Calculated properties

Be1 Hg1 S3 Zn1 (space group Imm2, No. 44), -1.5% biaxial strain in the (100) plane by PBEsol -> atomic volume 18.8 Å³/atom
CdO (space group Pm-3n) by PBEsol -> atomic volume 20.1 Å³/atom; vs experiment: CdO (Fm-3m): volume = 12.94 Å³/atom (diffraction)
Al2 B4 P1 Sb5 (space group P3m1, No. 156) by r2SCAN+SOC -> atomic volume 20.2 Å³/atom
zirconium monogermanide (space group Cmcm, No. 63) by PBEsol -> atomic volume 18.3 Å³/atom
ordered AlAs₀.₅Sb₀.₅ (space group P3m1, No. 156), +0.5% biaxial strain in the (0001) plane by TM -> atomic volume 25.9 Å³/atom
Cd5 S2 Te4 Zn1 (space group P3m1, No. 156) by AM05 -> atomic volume 29.8 Å³/atom
C5 Nb2 Si2 Zr1 (space group P3m1, No. 156) by HSE06 -> atomic volume 12.9 Å³/atom
ordered Cd₀.₂Mg₀.₈S₀.₈Se₀.₂ (space group R3m, No. 160) by r2SCAN -> atomic volume 23.9 Å³/atom
Na2 Pt1 Se2 (space group Cmc2₁, No. 36), +1.2% uniaxial strain along [010] by r2SCAN -> atomic volume 22.6 Å³/atom
ordered In₀.₇₅Ga₀.₂₅N (space group P3m1, No. 156) by LDA -> atomic volume 14.3 Å³/atom
ordered In₀.₅Ga₀.₅S₀.₅Te₀.₅ (space group P3̄m1, No. 164), -1% biaxial strain in the (0001) plane by HSE06+D3(BJ) -> atomic volume 26.3 Å³/atom
Al (space group Fm-3m) by SCAN -> atomic volume 16.1 Å³/atom; vs experiment: volume = 16.60 Å³/atom (diffraction)
Nb2 Pt1 Ta2 (space group Cm, No. 8), +3.6% uniaxial strain along [010] by HSE06 -> atomic volume 17.5 Å³/atom
Cu1 La1 (space group P6₃/mmc, No. 194) by HSEsol -> atomic volume 25.0 Å³/atom
Ag5 In1 O4 (space group P2/m, No. 10) by r2SCAN+rVV10 -> atomic volume 13.6 Å³/atom
HfZr2Pt3Zn3 (space group Amm2) by BEEF-vdW -> atomic volume 17.8 Å³/atom